Calculated properties

Hf7 O15 Pb1 (P21); r2SCAN meta-GGA; density ρ 10.01 g/cc; signed distance to the hull of all other phases (positive above) 38 meV atom⁻¹; atomization energy per atom 7.45 eV/atom
Zr2Co3Sn2 (Pn-3m); r2SCAN meta-GGA; cell volume per atom 17.1 Å³/atom
Ti3Ru6AlSi2 (Immm), (121) surface; r2SCAN meta-GGA; surface energy per unit area 2.96 J/m^2
K2 O8 Pt1 Ti1 Y2 (P21); DFT (PBEsol); computed direct band gap 1.25 eV
(311) Sn2 Zr1 surface (Fddd); r2SCAN meta-GGA (remark: on (311), nearest to Zr); adsorption energy ΔE_ads of H2 dissociated into neighboring fragments, calculated with r2SCAN -0.03 eV
Ca2Cd15Al2Si6O32 (P-1); r2SCAN meta-GGA; density ρ 5.49 g/cc; atomization energy per atom 4.72 eV/atom
Li2CaMgAl2N4 (Pc), (100) surface; r2SCAN meta-GGA (remark: may be polar); surface energy per unit area 1.51 J/m^2
In5 Nb2 (P4/mbm); r2SCAN meta-GGA; density ρ 8.32 g/cc; signed distance to the hull of all other phases (positive above) -56 meV atom⁻¹; atomization energy per atom 3.69 eV/atom; total density of states (TDOS) at E_F 0.46 per eV per atom
(11-20) F6 K1 Os1 surface (R-3); r²SCAN+rVV10; electron affinity (semilocal DFT) 5.68 eV; ionization potential (semilocal DFT) 7.92 eV
Rh4Zr3Te4 (P-43m); HSE06 hybrid DFT; computed E_g 1.39 eV
Sr1 Te2 Tl2 (P4/nmm); optB86b-vdW; net magnetization 0.00 Bohr magnetons per atom
K1 N2 Ta1 (Pna21), He interstitial (He_i); r2SCAN meta-GGA; interstitial helium binding energy -0.56 eV; V(host + one He atom) − V(host) 4.5 Å³; net cell magnetic moment change ΔM for one added He atom 0.00 Bohr magnetons
In6 N4 Ni13 Pd4 Pt1 (P4/mmm), neutral N monovacancy (V_N); r2SCAN meta-GGA; total magnetic moment change ΔM upon vacancy formation 0.00 Bohr magnetons
delafossite CuCrO2; r²SCAN+U; bulk modulus 174 GPa [experiment: bulk modulus 156 GPa (3-layer polytype, powder, synchrotron XRD in diamond anvil cell)]
NaCl-type ThS; r²SCAN+rVV10; bulk modulus 128 GPa [experiment: bulk modulus 145 GPa (static compression)]
Mg2Sc2Ti5O2N7 (I4/mmm), (001) surface; r2SCAN meta-GGA; ΔE_ads of undissociated H2 at the r²SCAN level -0.08 eV